Computed values

formula, symmetry, system, lab value, functional, remark, result
NpPt, Cmcm, "(010) surface, 15.4 Å film", -, PET-OMat-S (machine-learned potential), -, γ_surf 0.86 J m-2
MgZn₂O₃, Pm, "neutral O vacancy (V_O) (site 2 of 6), 24-atom cell", "MgZn2O3 (alloy, P63mc): band gap = 3.99 eV (film, optical transmission)", AM05, -, calculated largest spacing between adjacent energy levels near the Fermi level 1.752 eV; calculated energy gap between occupied and unoccupied states 1.752 eV
FeSi-type RuGe, -, -, -, GGA-PBEsol, -, volume 14.1 Å³ per atom
BaBF5, Pmn21, "(100) surface, 12.4 Å film", -, PBEsol+D3, -, calculated E_g 7.01 eV
Co₃Si (100), Pmmn, 5.9 Å film, -, r2SCAN+rVV10, -, γ_surf 2.13 J m-2
Si₃CGe₂, Cm, "neutral Si vacancy (V_Si) (site 1 of 3), 36-atom cell", -, r²SCAN, doubtful: the result may have an error that comes from the set-up or the analysis, "avg. 1NN radial relaxation around the defect (+ outward, − inward) 0.339 Å"
La2PdAl6, -, "(10-10) film, about 10 Å thick (on the ordered crystal's own axes), with In for the outermost Al", -, GGA-PBEsol, -, average distance from each atom to its closest neighbor 2.701 Å; out-of-plane distance between the outermost atoms 9.184 Å; nearest-neighbor distance between a substituted site and the rest of the film 2.794 Å
chalcopyrite AgAlSe₂, -, "Pd on the Ag site (Pd_Ag), 1 in 10", -, r2SCAN+D3(BJ), -, net spin magnetic moment per cell 1 μB; largest on-site spin moment 0.584 μB
Pb₅CdS₆, P3̄m1, -, -, r2SCAN+rVV10+SOC, doubtful: it includes the strain energy of another functional's geometry, ΔE_f -0.63 eV per atom
Sb3Se2, C2/m, -, -, SG4, -, density of states within about 0.4 eV of the Fermi energy 0.434 states/eV per atom
Ca₃W₂N₆ (101), I4/mmm, 3.8 Å film, -, HSE, -, ionization potential (IP) 5.18 eV
HfW3N2, P4mm, "neutral W vacancy (site 2 of 3), 24-atom cell, from the pure elements", -, GGA-PBEsol, -, defect formation energy 2.68 eV
MoPt₂Cu, P4/mmm, "W on the Mo site (W_Mo), 1 in 8", -, GGA-PBEsol, -, density of states within about 0.4 eV of the Fermi energy 0.574 states/eV per atom
Sn₃GeS₄Se₄, Pm, -, -, rVV10, without LO-TO splitting, top zone-centre optical mode 297 1/cm
Ba₂SrV₂O₈, R3̄m, -, -, r²SCAN, -, volume 15.4 Å³ per atom
Mg2Pd3Pb, C2/m, -, -, GGA-PBEsol, -, elastic Debye temperature θ_D 234.4 K
Sc₅AsSe₄, Immm, "neutral As on the Se site (As_Se) (site 1 of 2), 30-atom cell, from the pure elements", -, MACE-MPA-0 (machine-learned potential), -, defect formation energy 0.24 eV
Ni₅Si (010), Cmmm, 15.3 Å film, -, r²SCAN, -, density of states within about 0.2 eV of the Fermi energy 0.817 states/eV per atom; spin polarisation near the Fermi level -47.53 %; largest on-site spin moment 0.449 μB
LaTi₂Ga₄, I4/mmm, -, -, mBEEF, -, density of states within about 0.2 eV of the Fermi energy 0.818 states/eV per atom
In₂Al₅GaTe₂Se₂S₄, Cm, -, -, DFT-LDA, doubtful: the gap is so narrow that the bands may be inverted, electron band mass 0.45 m0
Ba₂SiO₄ (010), P2₁/m, 8.5 Å film, -, GGA-PBEsol, -, γ_surf 0.59 J m-2
V₁₁Co, Immm, -, -, GGA-PBEsol, -, density of states within about 0.4 eV of the Fermi energy 1.262 states/eV per atom; G_H 49.97 GPa; VRH Young's modulus 138.7 GPa; Poisson's ratio (Voigt–Reuss–Hill average) 0.388; longitudinal wave velocity of the polycrystalline aggregate 6.326 km s⁻¹; transverse elastic wave velocity in the polycrystal 2.711 km s⁻¹
Zr₃Ti₅N₈, F222, "C on the N site (C_N) (site 2 of 5), 1 in 16", -, DFT-LDA, -, density of states within about 0.4 eV of the Fermi energy 0.412 states/eV per atom
CaCu₄P₂, R3̄m, "Si on the P site (Si_P), 1 in 8", -, HSEsol, -, density of states within about 0.4 eV of the Fermi energy 0.142 states/eV per atom